Calculated properties

Task: estimate the HSE06 hybrid DFT result for BaBiAlS4 (No. 11).
Answer: theoretical minimum vertical gap between the valence and conduction bands 2.92 eV, theoretical energy gap including spin-orbit interaction 2.36 eV and theoretical direct gap Eg,dir with spin-orbit coupling included 2.43 eV

Q: What does HSE06 hybrid DFT give for Ba3Zn5In2O11 (F-43m)?
A: The theoretical minimum vertical gap between the valence and conduction bands is 3.40 eV and the theoretical energy gap including spin-orbit interaction is 3.39 eV.

Q: What does HSE06 hybrid DFT give for NiSc6Br10 (No. 2)?
A: The theoretical minimum vertical gap between the valence and conduction bands is 1.22 eV and the theoretical energy gap including spin-orbit interaction is 1.12 eV.

Task: estimate the HSE06 hybrid DFT result for YPoBr (No. 59).
Answer: theoretical minimum vertical gap between the valence and conduction bands 1.72 eV, theoretical energy gap including spin-orbit interaction 0.99 eV and theoretical direct gap Eg,dir with spin-orbit coupling included 1.24 eV

In the lab, MnSe (F-43m) shows a band gap of 3.4 eV (film).
Q: What does HSE06 hybrid DFT give for manganese monoselenide (MnSe) (No. 129)?
A: The theoretical minimum vertical gap between the valence and conduction bands is 3.01 eV.

Q: What does r2SCAN+rVV10 give for C14H10CuI2O5 (P-1)?
A: The theoretical minimum vertical gap between the valence and conduction bands is 1.59 eV and the theoretical energy gap including spin-orbit interaction is 1.46 eV.

Task: estimate the HSE06 hybrid DFT result for Li3ErY2Se6 (No. 12) (remark: 4f levels left out).
Answer: theoretical minimum vertical gap between the valence and conduction bands 2.99 eV

Q: What does HSE06 hybrid DFT give for Ba2AmB6O12 (No. 148)?
A: The theoretical minimum vertical gap between the valence and conduction bands is 1.45 eV.

Q: What does HSE06 hybrid DFT give for Zr6CI12 (R-3)?
A: The theoretical minimum vertical gap between the valence and conduction bands is 0.72 eV, the theoretical energy gap including spin-orbit interaction is 0.63 eV and the theoretical direct gap Eg,dir with spin-orbit coupling included is 0.72 eV.

Task: estimate the HSE06 hybrid DFT result for Hf2Ru3Sb2 (R3m).
Answer: theoretical minimum vertical gap between the valence and conduction bands 1.19 eV, theoretical energy gap including spin-orbit interaction 1.05 eV and theoretical direct gap Eg,dir with spin-orbit coupling included 1.16 eV

Q: What does HSE06 hybrid DFT give for C11H16Cl2N2O2Zn (No. 2)?
A: The theoretical minimum vertical gap between the valence and conduction bands is 3.52 eV and the theoretical energy gap including spin-orbit interaction is 3.50 eV.

In experiments on Sr2GeSe4 (Ama2), the band gap is 2.0 eV (optical).
Task: estimate the HSE06 hybrid DFT result for Sr2GeSe4 (No. 11).
Answer: theoretical minimum vertical gap between the valence and conduction bands 2.30 eV and theoretical energy gap including spin-orbit interaction 2.21 eV

Task: estimate the HSE06 hybrid DFT result for KLiBaBr4 (No. 11).
Answer: theoretical minimum vertical gap between the valence and conduction bands 5.33 eV and theoretical energy gap including spin-orbit interaction 5.25 eV

Task: estimate the GW (G0W0 from r2SCAN) result for dolomite-type CaSn(BO3)2.
Answer: theoretical minimum vertical gap between the valence and conduction bands 7.38 eV, Z(VBM) 0.79, Z factor at the conduction band edge 0.85, theoretical energy gap including spin-orbit interaction 7.03 eV and theoretical direct gap Eg,dir with spin-orbit coupling included 7.37 eV

Q: What does HSE06 hybrid DFT give for Fr2ThBr6 (No. 225)?
A: The theoretical minimum vertical gap between the valence and conduction bands is 5.30 eV, the theoretical energy gap including spin-orbit interaction is 5.13 eV and the theoretical direct gap Eg,dir with spin-orbit coupling included is 5.13 eV.

Task: estimate the r2SCAN meta-GGA result for CdPd2(PO4)2 (No. 70).
Answer: theoretical minimum vertical gap between the valence and conduction bands 0.92 eV